FeCo5Al4 in P4/mmm, #123, 5 GPa
functional: GGA-PBEsol
net spin moment: 0.51 μB per atom

UCu2P2O10 in C2/m, +1% biaxial strain in the (010) plane
functional: HSE
theoretical energy gap: 3.84 eV

WO3 in Pm-3m, #221, applied [110]–[001] shear of +4.5%
functional: HSE
theoretical energy gap: 1.67 eV
lab value: unstrained WO3 (monoclinic, P21/c): band gap 2.8 eV

SeF6 in Im-3m, at 6 GPa
functional: rev-vdW-DF2
V/N: 12.9 Å3/atom

CrVO4 in C2/m, #12
functional: r²SCAN
D_calc: 4.110 g/cm3
average nearest-neighbor distance ⟨d_NN⟩: 1.792 Å
unit cell dimension a: 11.84 Å
lattice parameter b: 3.728 Å
c-axis length: 6.409 Å
cell angle beta (conventional cell): 107.6 deg

C10H6Cl2CuI4N2 in P-1, #2
functional: rVV10
V/N: 17.3 Å3/atom
lab value: volume 18.06 Å³/atom (293 K, diffraction)

GaAl3SbPAs2 in Imm2, #44, Imm2 ordered phase, 50% dissimilar pairs
functional: PET-MAD-S 1.6+D3(BJ) (machine-learned potential)
V/N: 23.5 Å3/atom

SmFe2C2 in I4/mmm
functional: optPBE-vdW
V/N: 12.2 Å3/atom

In3GaAl3As7 in R3m, #160
functional: r²SCAN
hole effective mass (harmonic mean over directions): 0.170 m_0

ZrPt7 in Fm-3m, #225
functional: GGA-PBEsol
heat of formation: -0.50 eV/atom

TiNi5Cu2 in I4/mmm, #139, (001)-plane biaxial strain: +1.6%, cell clamped out of plane
functional: GGA-PBEsol
remark: doubtful: the average over energy may be far from the value at the Fermi level itself, and can even change the other way
average DOS within approximately ±0.2 eV of the Fermi level: 0.720 states/eV per atom

Sc5P4Se in Immm, #71
functional: DFT-LDA
average DOS within approximately ±0.2 eV of the Fermi level: 0.190 states/eV per atom

AsCl3 in R-3
functional: DFT-LDA
remark: without LO-TO splitting
highest Γ-point phonon frequency: 360 1/cm

Zr2VS4Se2 in P3m1, #156
functional: r2SCAN+D3(BJ)
average DOS within approximately ±0.2 eV of the Fermi level: 0.222 states/eV per atom
electron spin polarization in an energy window around E_F: 16.08 %
largest on-site spin moment: 1.218 μB

KZrCl3 in P63/mmc, on the lattice of KTiCl3
functional: r²SCAN
average nearest-neighbor distance ⟨d_NN⟩: 2.764 Å
average distance from the Zr site to its 8 nearest neighbors: 2.651 Å

RuGe4 in P3_121, #152
functional: GGA-PBEsol
heat of formation: -0.13 eV/atom

Ir2Pt7 in P-31m, #162
functional: GGA-PBEsol
lowest q = 0 optical phonon frequency ν_opt (minus sign if imaginary): 78.87 1/cm

Pb2GeO4 in Pnma, #62
functional: SCAN+rVV10
theoretical energy gap: 3.16 eV

Ce2PdIn8 in P4/mmm, at 4 GPa
functional: vdW-DF2
net spin moment: 0.13 μB per atom

AgSn2Se3 in C2/c, #15
functional: r²SCAN
average DOS within approximately ±0.4 eV of the Fermi level: 0.347 states/eV per atom
ΔE relative to the Immm configuration: 8.390 meV per atom

SiSn in I-4
functional: DFT-LDA
hole effective mass (harmonic mean over directions): 0.092 m_0

ordered AlTe0.5Se0.5 in P-3m1, #164
functional: HSE06+D3(BJ)
theoretical direct gap E_g,dir: 2.194 eV

Ni2V2O7 in C2/c, #15
functional: GGA-PBEsol
remark: not the ground state
net spin moment: 0.36 μB per atom

MoPtGa in Cmmm, #65, +2% strain along [100], no Poisson relaxation
functional: r²SCAN
theoretical energy gap: 0.00 eV

CeTi2B2 in I4/mmm
functional: GGA-PBEsol
V/N: 13.9 Å3/atom

O3-NaScO2 in R-3m, #166, applied [0001]–[1-100] shear of +4.5%
functional: TASK
strong-absorption onset (α = 10 μm⁻¹): 5.972 eV
reflectivity at 589 nm: 8.334 %
n(589 nm): 1.812
optical extinction coefficient at a wavelength of 589 nm: 0.000
n(193 nm): 2.382
optical extinction coefficient at a wavelength of 193 nm: 1.139

LaTaSbO6 in P312
functional: CHGNet 0.3.0 (machine-learned potential)
remark: without LO-TO splitting
highest Γ-point phonon frequency: 655 1/cm

LiNbOsSn in F-43m
functional: r²SCAN
electron band mass: 0.38 m_0

In7As3Sb4 in R3
functional: SOGGA11
remark: doubtful: it includes the strain energy of another functional's geometry
heat of formation: -0.04 eV/atom

BaAg2SnSe3Te in P1, -1% biaxial strain in the (001) plane
functional: r²SCAN
theoretical energy gap: 0.50 eV

Lu6TaO12 in R-3, #148
functional: MACE-MPA-0 (machine-learned potential)
lowest q = 0 optical phonon frequency ν_opt (minus sign if imaginary): 78.51 1/cm

UNi2Si2 in P4/nmm, #129
functional: HSE
remark: not the ground state
average DOS within approximately ±0.2 eV of the Fermi level: 0.319 states/eV per atom
electron spin polarization in an energy window around E_F: 2.35 %
largest on-site spin moment: 1.929 μB